Relaxed structures from a DFT study of Fe on Al's site in Al2O3 (R-3c)

They can include metastable forms, forms that only their symmetry keeps from distorting, and reference structures, such as a clean host or a free molecule. Many lattices were held, and may come from another functional.

A supercell with the defect (31 Al, 1 Fe and 48 O atoms, charge +1, net moment 2 μB), relaxed in r2SCAN:
80
Lattice="-4.7539 -8.2341 0 -9.5079 0 0 -4.7539 -2.7447 -8.6536" pbc="T T T"
Al -14.261 -8.231 -8.417
Al -9.526 -8.224 -8.425
Al -11.863 -4.109 -8.423
Al -7.133 -4.135 -8.418
O -13.337 -9.61 -7.576
O -11.159 -8.351 -7.569
O -15.921 -8.348 -7.578
O -8.784 -6.755 -7.573
O -13.532 -6.734 -7.578
O -10.965 -5.486 -7.573
O -6.2 -5.488 -7.568
O -13.527 -4.202 -7.556
O -8.778 -4.231 -7.572
O -11.161 -2.624 -7.57
O -6.405 -2.647 -7.554
O -8.606 -9.617 -7.549
Al -11.879 -6.858 -6.732
Al -7.137 -6.858 -6.732
Al -9.507 -2.752 -6.731
Fe -4.75 -2.741 -6.658
Al -16.615 -9.592 -6.251
Al -11.911 -9.594 -6.261
Al -14.261 -5.514 -6.254
Al -9.508 -5.49 -6.251
O -14.985 -9.719 -5.408
O -10.248 -9.734 -5.402
O -12.616 -8.121 -5.41
O -7.86 -8.128 -5.414
O -15.184 -6.865 -5.409
O -10.428 -6.865 -5.41
O -12.617 -5.6 -5.412
O -7.857 -5.601 -5.41
O -10.239 -4.006 -5.41
O -5.47 -4.006 -5.397
O -12.804 -2.73 -5.393
O -8.049 -2.743 -5.413
Al -14.261 -8.234 -4.56
Al -9.489 -8.21 -4.554
Al -11.872 -4.144 -4.555
Al -7.162 -4.114 -4.556
Al -11.886 -6.87 -4.087
Al -7.122 -6.859 -4.087
Al -9.515 -2.739 -4.086
Al -4.75 -2.747 -4.018
O -10.956 -8.245 -3.258
O -6.398 -5.366 -3.257
O -11.166 -2.858 -3.254
O -6.209 -8.232 -3.243
O -13.532 -6.974 -3.242
O -8.771 -6.972 -3.244
O -11.16 -5.385 -3.244
O -8.591 -4.11 -3.244
O -3.832 -4.125 -3.239
O -6.407 -2.853 -3.241
O -8.781 -1.26 -3.242
O -4.019 -1.257 -3.241
Al -9.507 -5.49 -2.409
Al -4.757 -5.499 -2.404
Al -7.135 -1.367 -2.405
Al -2.367 -1.372 -2.402
Al -14.262 -8.234 -1.92
Al -9.498 -8.236 -1.917
Al -11.89 -4.124 -1.916
Al -7.133 -4.109 -1.917
O -12.61 -8.342 -1.076
O -7.85 -8.347 -1.072
O -10.226 -6.753 -1.087
O -5.486 -6.753 -1.077
O -12.81 -5.501 -1.069
O -8.053 -5.481 -1.084
O -10.241 -4.236 -1.084
O -5.484 -4.229 -1.083
O -7.864 -2.624 -1.072
O -3.104 -2.638 -1.082
O -10.427 -1.374 -1.078
O -5.672 -1.371 -1.083
Al -11.861 -6.866 -0.263
Al -7.136 -6.848 -0.257
Al -9.521 -2.755 -0.262
Al -4.753 -2.746 -0.239

A supercell with the defect (63 Al, 1 Fe and 96 O atoms, charge +1, net moment 2 μB), relaxed in r2SCAN:
160
Lattice="9.5079 -5.4894 -4.3268 0 10.9788 -4.3268 9.5079 5.4894 4.3268" pbc="T T T"
O 10.243 4.033 -7.558
O 7.857 5.584 -7.553
O 10.407 6.85 -7.548
Fe 9.51 5.494 -6.659
Al 9.51 2.719 -6.256
Al 7.102 6.873 -6.262
Al 11.91 6.875 -6.252
O 11.154 0.113 -5.409
O 8.587 1.373 -5.408
O 6.406 2.639 -5.411
O 11.151 2.638 -5.411
O 8.793 4.229 -5.399
O 6.214 5.492 -5.411
O 10.966 5.504 -5.394
O 8.767 6.734 -5.403
O 4.027 6.752 -5.409
O 13.536 6.751 -5.408
O 6.403 8.345 -5.41
O 11.154 8.338 -5.412
O 8.59 9.599 -5.411
O 13.34 9.602 -5.41
Al 9.507 0 -4.565
Al 7.099 4.12 -4.552
Al 11.898 4.091 -4.553
Al 4.755 8.234 -4.566
Al 14.263 8.234 -4.564
Al 9.525 8.258 -4.55
Al 9.488 -2.733 -4.102
Al 7.131 1.372 -4.088
Al 11.884 1.363 -4.084
Al 4.745 5.495 -4.084
Al 14.264 5.49 -4.087
Al 2.4 9.615 -4.099
Al 7.131 9.607 -4.089
Al 11.893 9.61 -4.084
Al 16.635 9.587 -4.094
Al 9.512 5.487 -4.018
O 12.597 -2.863 -3.25
O 7.865 2.865 -3.258
O 12.604 5.378 -3.256
O 8.057 8.224 -3.259
O 7.856 -2.864 -3.242
O 10.233 -1.27 -3.246
O 8.053 -0.001 -3.247
O 12.805 -0.003 -3.244
O 5.485 1.263 -3.248
O 10.236 1.257 -3.245
O 14.99 1.26 -3.242
O 3.104 2.856 -3.24
O 12.61 2.851 -3.244
O 5.673 4.122 -3.244
O 10.43 4.11 -3.241
O 15.181 4.118 -3.247
O 3.103 5.38 -3.243
O 7.856 5.381 -3.244
O 0.732 6.992 -3.25
O 5.48 6.974 -3.245
O 10.24 6.975 -3.243
O 14.99 6.974 -3.246
O 3.295 8.239 -3.245
O 12.806 8.234 -3.245
O 17.57 8.237 -3.24
O 5.482 9.495 -3.247
O 10.241 9.494 -3.243
O 14.992 9.495 -3.245
O 3.101 11.098 -3.242
O 7.86 11.087 -3.248
O 12.613 11.091 -3.244
O 15.188 12.343 -3.25
O 10.429 12.352 -3.241
Al 7.131 -1.368 -2.405
Al 11.882 -1.367 -2.404
Al 4.755 2.745 -2.405
Al 9.507 2.736 -2.396
Al 14.262 2.744 -2.405
Al 2.384 6.862 -2.403
Al 7.125 6.866 -2.397
Al 11.892 6.864 -2.397
Al 16.635 6.86 -2.404
Al 4.76 10.977 -2.404
Al 9.508 10.978 -2.405
Al 14.256 10.973 -2.404
Al 4.761 -0.001 -1.93
Al 9.507 -0.002 -1.923
Al 14.261 -0.001 -1.921
Al 2.376 4.117 -1.92
Al 7.13 4.118 -1.912
Al 11.885 4.115 -1.912
Al 16.636 4.122 -1.928
Al 4.754 8.235 -1.923
Al 9.51 8.235 -1.911
Al 14.262 8.234 -1.923
Al 7.128 12.348 -1.928
Al 11.884 12.353 -1.92
O 3.835 -1.369 -1.082
O 1.648 -0.106 -1.073
O 6.406 -0.113 -1.084
O 11.156 -0.115 -1.081
O 15.916 -0.111 -1.072
O 4.036 1.483 -1.086
O 8.779 1.483 -1.084
O 13.534 1.484 -1.079
O 18.285 1.481 -1.073
O 1.452 2.736 -1.07
O 6.213 2.745 -1.083
O 10.963 2.743 -1.079
O 15.715 2.751 -1.084
O 4.025 4.004 -1.078
O 8.781 4.007 -1.082
O 13.533 4.008 -1.083
O 18.285 4.005 -1.082
O 6.402 5.602 -1.08
O 11.156 5.601 -1.082
O 15.912 5.604 -1.084
O 3.83 6.864 -1.081
O 8.587 6.861 -1.082
O 13.342 6.862 -1.083
O 6.403 8.124 -1.084
O 11.158 8.123 -1.078
O 4.021 9.718 -1.084
O 8.779 9.716 -1.083
O 13.535 9.719 -1.08
O 6.208 10.978 -1.084
O 10.963 10.981 -1.077
O 8.775 12.235 -1.084
O 6.405 13.832 -1.08
O 11.153 13.844 -1.071
O 8.589 15.097 -1.075
Al 2.402 1.371 -0.265
Al 16.63 1.387 -0.259
Al 9.495 13.712 -0.264
Al 7.132 1.371 -0.242
Al 11.884 1.371 -0.239
Al 4.753 5.49 -0.239
Al 9.508 5.49 -0.236
Al 14.263 5.491 -0.243
Al 7.13 9.607 -0.242
Al 11.885 9.607 -0.238
Al 4.758 2.748 0.24
Al 9.509 2.745 0.244
Al 14.257 2.747 0.238
Al 7.13 6.861 0.243
Al 11.885 6.863 0.243
Al 9.509 10.977 0.239
O 5.673 1.373 1.081
O 7.86 2.633 1.083
O 12.613 2.634 1.086
O 5.481 4.227 1.086
O 10.236 4.229 1.086
O 14.991 4.227 1.08
O 8.052 5.49 1.086
O 12.806 5.491 1.083
O 10.236 6.751 1.086
O 7.858 8.345 1.082
O 10.428 9.608 1.086
O 7.861 10.87 1.081
Al 7.131 4.116 1.919
Al 11.886 4.119 1.917
Al 9.505 8.235 1.916
Al 9.507 5.49 2.405

A supercell with the defect (31 Al, 1 Fe and 48 O atoms, charge +1, net moment 2 μB), relaxed in HSE06:
80
Lattice="-4.7509 -8.2288 0 -9.5018 0 0 -4.7509 -2.7429 -8.6486" pbc="T T T"
Al -14.252 -8.226 -8.41
Al -9.52 -8.219 -8.417
Al -11.858 -4.106 -8.416
Al -7.128 -4.13 -8.41
O -13.328 -9.604 -7.571
O -15.912 -8.343 -7.573
O -11.154 -8.345 -7.564
O -8.779 -6.75 -7.567
O -13.524 -6.729 -7.573
O -10.959 -5.482 -7.568
O -6.196 -5.485 -7.564
O -8.772 -4.228 -7.567
O -11.154 -2.622 -7.566
O -8.606 -9.614 -7.539
O -13.522 -4.195 -7.546
O -6.393 -2.645 -7.544
Al -11.871 -6.853 -6.728
Al -7.133 -6.853 -6.729
Al -9.503 -2.75 -6.728
Fe -4.746 -2.739 -6.649
Al -11.907 -9.589 -6.256
Al -14.251 -5.513 -6.25
Al -16.604 -9.583 -6.247
Al -9.503 -5.486 -6.246
O -14.976 -9.712 -5.405
O -10.238 -9.732 -5.405
O -12.608 -8.116 -5.407
O -7.855 -8.121 -5.409
O -15.174 -6.86 -5.406
O -10.421 -6.861 -5.406
O -12.609 -5.597 -5.407
O -7.852 -5.596 -5.407
O -10.234 -4.003 -5.407
O -5.464 -3.998 -5.4
O -12.803 -2.729 -5.397
O -8.046 -2.74 -5.408
Al -14.252 -8.229 -4.557
Al -9.483 -8.205 -4.552
Al -11.865 -4.141 -4.553
Al -7.158 -4.11 -4.553
Al -11.879 -6.866 -4.083
Al -7.118 -6.853 -4.082
Al -9.51 -2.736 -4.082
Al -4.748 -2.745 -4.008
O -10.949 -8.24 -3.257
O -6.395 -5.361 -3.256
O -11.161 -2.856 -3.252
O -6.205 -8.226 -3.24
O -13.523 -6.97 -3.24
O -8.766 -6.967 -3.241
O -11.153 -5.381 -3.241
O -8.586 -4.107 -3.241
O -3.83 -4.123 -3.237
O -6.403 -2.851 -3.239
O -8.776 -1.258 -3.24
O -4.017 -1.256 -3.239
Al -9.501 -5.486 -2.408
Al -4.755 -5.495 -2.402
Al -7.131 -1.364 -2.403
Al -2.365 -1.371 -2.4
Al -14.253 -8.229 -1.918
Al -9.492 -8.23 -1.914
Al -11.883 -4.122 -1.913
Al -7.13 -4.106 -1.913
O -12.602 -8.337 -1.075
O -7.844 -8.342 -1.069
O -10.22 -6.749 -1.086
O -5.482 -6.748 -1.076
O -12.803 -5.497 -1.066
O -8.049 -5.478 -1.083
O -10.235 -4.234 -1.083
O -5.48 -4.226 -1.082
O -7.86 -2.621 -1.069
O -3.103 -2.636 -1.08
O -10.421 -1.373 -1.076
O -5.669 -1.37 -1.082
Al -11.855 -6.862 -0.263
Al -7.131 -6.843 -0.258
Al -9.516 -2.754 -0.262
Al -4.75 -2.744 -0.239

A supercell with the defect (31 Al, 1 Fe and 48 O atoms, charge +1, net moment 2 μB), relaxed in PBEsol:
80
Lattice="-4.7727 -8.2666 0 -9.5455 0 0 -4.7727 -2.7555 -8.6721" pbc="T T T"
Al -14.317 -8.263 -8.431
Al -9.564 -8.258 -8.438
Al -7.16 -4.151 -8.43
Al -11.913 -4.124 -8.436
O -8.647 -9.661 -7.558
O -13.386 -9.648 -7.592
O -15.987 -8.384 -7.594
O -11.205 -8.384 -7.584
O -13.587 -6.756 -7.594
O -8.821 -6.78 -7.588
O -11.008 -5.506 -7.588
O -6.223 -5.51 -7.584
O -13.589 -4.21 -7.569
O -8.814 -4.249 -7.587
O -6.42 -2.658 -7.568
O -11.206 -2.632 -7.587
Al -11.927 -6.884 -6.748
Al -7.165 -6.886 -6.749
Al -9.544 -2.762 -6.748
Fe -4.768 -2.752 -6.669
Al -16.684 -9.633 -6.261
Al -11.953 -9.632 -6.271
Al -14.32 -5.531 -6.262
Al -9.546 -5.511 -6.26
O -15.043 -9.759 -5.42
O -10.285 -9.775 -5.414
O -12.665 -8.151 -5.422
O -7.892 -8.159 -5.426
O -15.246 -6.892 -5.421
O -10.472 -6.892 -5.42
O -12.666 -5.623 -5.423
O -7.888 -5.625 -5.421
O -10.278 -4.02 -5.421
O -5.491 -4.018 -5.408
O -8.082 -2.753 -5.426
O -12.86 -2.742 -5.408
Al -14.318 -8.267 -4.573
Al -9.528 -8.244 -4.567
Al -11.921 -4.16 -4.568
Al -7.189 -4.13 -4.569
Al -11.934 -6.897 -4.092
Al -7.151 -6.885 -4.092
Al -9.553 -2.749 -4.091
Al -4.77 -2.759 -4.028
O -10.998 -8.278 -3.265
O -6.425 -5.385 -3.264
O -11.213 -2.87 -3.261
O -6.232 -8.265 -3.25
O -13.587 -7.003 -3.248
O -8.806 -7.001 -3.25
O -11.206 -5.404 -3.249
O -8.624 -4.125 -3.25
O -3.846 -4.142 -3.245
O -6.434 -2.865 -3.247
O -8.817 -1.262 -3.249
O -4.036 -1.261 -3.248
Al -9.544 -5.511 -2.417
Al -4.777 -5.52 -2.411
Al -7.163 -1.372 -2.412
Al -2.377 -1.378 -2.409
Al -14.319 -8.266 -1.92
Al -9.536 -8.269 -1.917
Al -11.938 -4.14 -1.916
Al -7.162 -4.125 -1.917
O -12.66 -8.375 -1.076
O -7.879 -8.382 -1.072
O -10.264 -6.778 -1.089
O -5.507 -6.778 -1.079
O -12.864 -5.523 -1.069
O -8.087 -5.502 -1.085
O -10.281 -4.255 -1.086
O -5.505 -4.247 -1.085
O -7.896 -2.631 -1.072
O -3.116 -2.647 -1.083
O -10.47 -1.379 -1.079
O -5.697 -1.376 -1.085
Al -11.907 -6.892 -0.266
Al -7.164 -6.874 -0.26
Al -9.56 -2.766 -0.265
Al -4.772 -2.756 -0.242
